cubic cesium lead tribromide (Pm-3m), uniaxial strain ∥ [110]: +1.2%
functional: PBE
electron effective mass: 0.23 electron masses

strontium aluminum zirconium oxide SrAl2ZrO6 (P4/mmm), P = 6 GPa
functional: PBEsol
hole mass (harmonic mean over directions): 0.768 m_e

Zr3TiO6Te2 (Pm), -0.8% biaxial strain in the (010) plane
functional: r2SCAN
lattice constant a: 6.096 Å
lattice constant b: 3.628 Å
lattice constant c: 9.052 Å
density: 5.603 g/cm³
mean distance to the nearest neighbour: 2.131 Å
shortest distance from Te to its first shell of neighbours: 2.716 Å

barium hafnium lead oxide Ba3HfPb2O9 (P4/mmm)
functional: RPBE
computed band gap: 0.00 eV

Ag-In-Sn compound AgIn2Sn2 (Fmm2)
functional: TPSS
formation energy: 0.03 eV per atom

wurtzite boron phosphide (P63mc), P = 5 GPa
functional: WC
remark: without LO-TO splitting
highest zone-center phonon: 841 cm⁻¹
observed: BP (zinc blende, F-43m) at ambient pressure: highest zone-centre phonon = 794 cm⁻¹ (300 K, Raman scattering)

VZrCN (P4/mmm)
functional: WC
remark: doubtful
density of states within about 0.2 eV of the Fermi level: 0.618 states/eV per atom
mean Fermi velocity: 4.394 10⁵ m/s

Ta-W-Al compound TaWAl6 (P4/mmm)
functional: LDA
computed band gap: 0.00 eV

ordered Cs0.5Li0.5I (P-3m1)
functional: PBE
formation energy: -1.39 eV per atom

Be2AsI (P3m1)
functional: r²SCAN+D3(BJ)
bulk modulus: 36 GPa

BaPbSn2O6 (P4/mmm)
functional: PBEsol+D3(BJ)
electron effective mass: 0.23 electron masses

Ni-Fe compound NiFe (C2/m), uniaxial strain ∥ [001]: -1.6%
functional: WC
magnetic moment: 1.62 μB per atom
observed: unstrained Fe0.5Ni0.5 (alloy, Fm-3m): saturation moment per atom = 1.56 μB (single crystal, 300 K, disordered, volume magnetization)

B4N2AsP (P1)
functional: PBEsol
longest distance from P to its first shell of neighbours: 2.001 Å

titanium vanadium molybdenum nitride Ti4V3MoN4 (Pmm2), -1.5% equibiaxial strain in (010)
functional: PBEsol
lattice constant a: 3.868 Å
lattice constant b: 4.221 Å
lattice constant c: 8.392 Å
density: 6.015 g/cm³
mean distance to the nearest neighbour: 1.961 Å
shortest distance from N to its first shell of neighbours: 1.938 Å

tungsten titanium silicide WTi3Si4 (Pmm2), uniaxial strain ∥ [001]: -4.5%
functional: TPSS
density of states within about 0.2 eV of the Fermi level: 0.542 states/eV per atom

Pb2TiRuO6 (I4/m), +0.8% uniaxial strain along [001]
functional: PBEsol
computed band gap: 0.00 eV

chalcopyrite magnesium silicon arsenide
functional: PBE
hole mass (harmonic mean over directions): 0.219 m_e

ordered CdS0.5Se0.5 (R-3m), P = 2 GPa
functional: LDA
volume: 20.2 Å³ per atom

LiSbO2 (Pmma), +3% (001) biaxial strain, out-of-plane dimension fixed
functional: PBE
mean distance to the nearest neighbour: 2.021 Å
shortest distance from Sb to its first shell of neighbours: 2.102 Å
longest distance from Sb to its first shell of neighbours: 2.265 Å

SbNbP2Cl2 (P3m1)
functional: vdW-DF-C09
density of states within about 0.2 eV of the Fermi level: 0.533 states/eV per atom

titanium orthosilicate (C2), +2% (001) biaxial strain, out-of-plane dimension fixed
functional: PBEsol
mean in-plane stress, positive in tension: 4.849 GPa

La-Cu compound LaCu2 (P6/mmm)
functional: r2SCAN
density of states within about 0.2 eV of the Fermi level: 0.597 states/eV per atom
mean Fermi velocity: 5.623 10⁵ m/s

barium bismuth tantalum oxide Ba2BiTaO6 (P4/mmm)
functional: LDA
volume: 15.4 Å³ per atom

LaScSi (I4/mmm), on the lattice of LaScGe
functional: PBE
computed band gap: 0.00 eV

lithium iron nitride (Ibam)
functional: MACE-MPA-0 (machine-learned potential)
remark: without LO-TO splitting
highest zone-center phonon: 530 cm⁻¹

Ge6SSe2Te3 (C2/m), P = 3 GPa
functional: PBEsol
volume: 22.0 Å³ per atom

HfWTi2Si4 (Pm)
functional: LDA
remark: doubtful: it includes the strain energy of another functional's geometry
formation energy: -0.66 eV per atom

ordered Si0.5Sn0.5 (Pmma), -0.8% equibiaxial strain in (001)
functional: LDA
remark: doubtful
lowest optical phonon at the zone centre (negative if imaginary): 53.59 cm⁻¹

PbHg4S5 (Imm2)
functional: PBE
hole mass (harmonic mean over directions): 1.675 m_e

rock-salt indium(III) nitride (Fm-3m)
functional: LDA
volume: 12.4 Å³ per atom
observed: InN (P63mc): volume = 15.39 Å³/atom (diffraction)

Pb2CGe (R3m)
functional: PET-OMAD-S (machine-learned potential)
elastic constant C44: 19.63 GPa

soda ash (C2/m), -1% equibiaxial strain in (010)
functional: r2SCAN
longest distance from Na to its first shell of neighbours: 3.190 Å
strain normal to the (010) plane: 0.547 %